DFT results

1. OZn, uniaxially strained by -1.6% along [1-100]: Tersoff (force field) average volume per atom 11.8 Å³ per atom [lab value: unstrained OZn (P63mc): volume 11.90 Å³/atom (293 K, diffraction)]
2. tetragonal Al3Co in P4/mmm: PBE ⟨ρλ⟩ (orientational average) 9.703 10⁻¹⁶ Ω m², ρλ figure of merit for basal-plane transport 9.948 10⁻¹⁶ Ω m², c-axis resistivity–mean free path product 9.249 10⁻¹⁶ Ω m², Voigt-Reuss-Hill Poisson ratio ν_VRH 0.368
3. monoclinic HfN4Sr2Ti in C2/m: SevenNet-l3i5 (machine-learned potential) average volume per atom 13.9 Å³ per atom
4. trigonal AsFMgZn in P3m1: PBE+D3(BJ)-ATM (remark: without LO-TO splitting) highest phonon wavenumber at q = 0 (without LO–TO splitting) 388 cm⁻¹